Calculations on Heusler Co2MnGa (Fm-3m) with r2SCAN+DMFT at 600 K with a fixed double counting yield a light transmittance τ_v (metal film, thickness 10 nm, DMFT) of 20 %, a band gap in the paramagnetic state (DMFT optics) of 0.0 eV, an optical spectral weight ratio SW_DMFT/SW_band (0.5 eV cutoff) of 40 %, a DMFT-calculated linear absorption coefficient for 5000 nm light of 20.0 per μm, a DMFT-calculated reflectivity R at λ = 5000 nm of 78 % and an α_sol (flat surface, DMFT) of 39.1 %. In experiments on it, the band gap is 0 eV (a metal, no gap).